Calculated properties

At the DFT-PBEsol level, PbCu$_{2}$O$_{2}$ (#141) shows a lowest optical phonon at the zone centre (negative if imaginary) of -184.4 cm⁻¹.
According to rev-vdW-DF2, PtHg$_{8}$ (#139) has a density of states within about 0.2 eV of the Fermi level of 0.448 states/eV per atom.
At the MS2 level, Ba$_{2}$La$_{2}$O$_{5}$ (#123) shows a computed smallest direct gap of 2.272 eV.
At the PET-OMat-S (machine-learned potential) level, MgIrSn$_{2}$ (#63) shows a bulk modulus of 92 GPa.
At the DFT-HSE06 level, SnGeO$_{3}$ (#148) (ε = +2% along [11-20], all other strain components zero) shows a computed smallest direct gap of 3.863 eV.
At the AM05+SOC level, SnGeSSe (#59) (remark: doubtful: the gap is so narrow that the bands may be crossed or inverted) shows a computed smallest direct gap of 0.108 eV.
At the rMS-RPBEl level, RbAgSiH6 (P312) shows a hole mass (harmonic mean over directions) of 0.862 m_e.
At the DFT-r2SCAN level, ZnSiPAs (Cc) shows a formation energy of -0.34 eV per atom.
At the DFT-PBEsol level, MgSn$_{2}$As$_{2}$ (#166) shows a formation energy of -0.25 eV per atom.
At the rev-vdW-DF2 level, SnPb$_{7}$Se$_{4}$Te$_{4}$ (#6) ((010) biaxial strain, ε = -1.6%) shows a volume of 31.0 Å³ per atom.
According to PET-OMat-S (machine-learned potential), ScNi$_{2}$TaO$_{6}$ (#146) has a lowest optical phonon at the zone centre (negative if imaginary) of 146.7 cm⁻¹.
At the DD-r2SCANH level, C$_{10}$H$_{4}$N$_{2}$S$_{2}$ (#2) shows a computed smallest direct gap of 4.057 eV.
At the DFT-PBEsol level, Hg2STe (Pmc21) shows a formation energy of -0.15 eV per atom.
According to DFT-PBEsol, Pd$_{4}$Cu$_{3}$Sn$_{2}$ (#12) has a density of states within about 0.2 eV of the Fermi level of 0.281 states/eV per atom.
Measurements on unstrained GaS (P63/mmc) find a volume of 21.57 Å³/atom (diffraction). At the rev-vdW-DF2 level, beta-GaS (P63/mmc) (-0.75% uniaxial strain along [11-20]) shows a volume of 21.6 Å³ per atom.
According to PET-OMat-S (machine-learned potential), BaNiPb3 (I4mm) has a volume of 29.0 Å³ per atom.
At the WC level, ZrRh$_{4}$Ga$_{3}$ (#166) shows a density of states within about 0.2 eV of the Fermi level of 0.576 states/eV per atom.
At the vdW-DF-C09 level, Ga$_{2}$IBr (#12) shows a hole mass (harmonic mean over directions) of 0.130 m_e.
According to DFT-r2SCAN, Zr$_{3}$AlN (#63) (under biaxial strain of +1.6% in the (010) plane, other dimensions fixed) has a computed band gap of 0.00 eV.
At the rVV10 level, C$_{6}$H$_{3}$Cl$_{3}$ (#15) shows a computed smallest direct gap of 3.511 eV.
According to DFT-r2SCAN, Mo$_{6}$Ni$_{7}$ (#166) (ε = +3% along [1-100], all other strain components zero) has a mean distance to the nearest neighbour of 2.468 Å, a shortest distance from Mo to its first shell of neighbours of 2.420 Å and a longest distance from Mo to its first shell of neighbours of 3.063 Å.
At the vdW-DF-C09 level, HgNiC4N4S4 (I-4) (remark: doubtful: it includes the strain energy of another functional's geometry) shows a formation energy of 0.28 eV per atom.
According to PET-OMat-S (machine-learned potential), FePtAs$_{6}$ (#12) (remark: without LO-TO splitting) has a highest zone-center phonon frequency of 318 cm⁻¹.
At the HISS level, C$_{17}$Fe$_{5}$PtO$_{16}$ (#2) shows a computed band gap of 2.79 eV.